First-principles data

[HSE06] La₂GaAl₄Si in Amm2: calculated bandgap = 0.00 eV
[HSE06] BaPbPCl in R3m: calculated bandgap = 1.90 eV
[DD-r²SCANH] Cd₄MgZnSe₄Te₂ in Pmm2, at 3 GPa: calculated bandgap = 2.14 eV
[HSE06+D3] AgNCO in Cmcm, at 2 GPa (remark: doubtful: it relaxed to a cell whose proportions differ from the given one's by over 8%): calculated bandgap = 3.26 eV [experiment: AgNCO (Cmcm) at ambient pressure: optical gap = 4.0 eV (optical)]
[HSE06] RbCN in R3m: calculated bandgap = 6.65 eV
[HSE03] Mo₂AlCo₅ in Amm2: calculated bandgap = 0.00 eV
[DD-r²SCANH] CS₂ (carbon bisulfide) in Pnma: calculated bandgap = 5.80 eV
[HSE06] Mg5Hf3 in I4/mmm: calculated bandgap = 0.00 eV
[r2SCAN] AgGa₂S₃I in Cm: calculated bandgap = 1.51 eV
[HISS] Ti₂CSb in P6₃/mmc: calculated bandgap = 0.00 eV
[revM06] NiC₂N₂SeS in Cm, UUD spin structure: calculated bandgap = 5.03 eV
[HSE06] Ta₄Cr₂C₃ in P3m1: calculated bandgap = 0.00 eV
[GW (G0W0 from HSE06)] Ga₂B₄As₃Sb₃ in P3m1: calculated bandgap = 1.12 eV
[PBEsol+DMFT] hexagonal dicobalt germanide in P6₃/mmc: calculated bandgap = 0.00 eV [experiment: band gap = 0 eV (hexagonal, metallic, no gap)]
[B1WC] HfSSe in C2/m, at 6 GPa: calculated bandgap = 0.82 eV
[HSE12] Cs2Cd2SbBi in P4mm: calculated bandgap = 0.00 eV
[HSE06] Sr₄N₂FCl in R-3m: calculated bandgap = 2.74 eV
[r²SCAN+D3(BJ)] C₁₀H₇Sb₃ in P-1: calculated bandgap = 0.80 eV
[BLYP] CrAu₃ in P6₃/mmc, ferromagnetic alignment: calculated bandgap = 0.00 eV
[GW (G0W0 from HSE06)] C₁₂H₂₄N₂Te₂ in P-1: calculated bandgap = 3.32 eV
[HSE06] In2Si2O7 in C2/m, +1.6% uniaxial strain along [001], other dimensions held: calculated bandgap = 4.65 eV
[LAK] PbCl2-type tin dichloride, relaxed from Pnma: calculated bandgap = 3.60 eV [experiment: band gap = 3.9 eV]
[DD-r²SCANH] PbH₄ in C2/c: calculated bandgap = 6.81 eV
[LDA] NbAlCo in P6₃/mmc: calculated bandgap = 0.00 eV